Computed values

r2SCAN predicts that Hf2SiAs3 (P-4m2) has a bulk modulus B0 of 124 GPa.
r2SCAN gives InAuTe2 (I-42m) a bulk modulus B0 of 19 GPa.
r2SCAN gives Y4C5 (Pmc21) a bulk modulus B0 of 107 GPa.
r2SCAN+U predicts that Mn16O3TeF24 (I222) has a bulk modulus B0 of 80 GPa.
r2SCAN predicts that W13Ta3 (Amm2) has a bulk modulus B0 of 299 GPa.
r2SCAN gives Ba2ZnTeO6 (C2/m) a bulk modulus B0 of 116 GPa. Measurements on Ba2ZnTeO6 (12-layer polytype, R-3m) find a bulk modulus of 108 GPa (powder, synchrotron X-ray diffraction in a diamond anvil cell with neon).
r2SCAN+rVV10 gives Ba2CdSe3 (Pnma) a bulk modulus B0 of 41 GPa.
r2SCAN predicts that Ga4Fe3V9 (P-43m) has a bulk modulus B0 of 148 GPa.